DFT results

crystal & symmetry & case & functional & remark & result & experiment \\
\hline
tetragonal MnAu$_2$ & I4/mmm & constrained to the TiAu$_2$ lattice & HSE06 & - & magnetic moment 1.44 μ_B/atom & unstrained MnAu2 (tetragonal, I4/mmm): saturation moment per atom 1.13 μB (in a saturating field, field-induced ferromagnetic state, fields up to 300 kOe, pulsed-field magnetization) \\
orthorhombic CaYIr$_2$Ga & Imm2 & - & HSE06 & - & Debye temperature from elastic wave velocities 266.8 K & - \\
trigonal Pb$_2$SnSTe$_2$ & P3m1 & - & HSE06 & - & computed bandgap energy 0.74 eV & - \\
rhombohedral Nb$_2$NiAl$_3$ & R-3m & - & HSE06 & - & DOS within ~0.4 eV of E$_F$ 0.432 states/eV per atom; highest Γ-point phonon frequency of the simulation cell 537.4 cm^-1 & - \\
In2AlGa2P4As & Cm & - & r²SCAN & - & E$_f$ -0.49 eV/atom & - \\
trigonal Ga$_3$Al$_3$TeSe$_2$S$_3$ & P31m & - & r²SCAN+D3(BJ) & - & volume 24.3 A^3/atom & - \\
rhombohedral SiP & R-3m & (0001)-plane biaxial strain: +2%, cell clamped out of plane & HSE06+D3(BJ) & - & computed bandgap energy 0.96 eV & unstrained SiP (Cmc21): band gap 1.71 eV \\
PdAl & P213 & - & SevenNet-l3i5 (machine-learned potential) & without LO-TO splitting & highest phonon wavenumber at q = 0 (without LO–TO splitting) 324 cm^-1 & - \\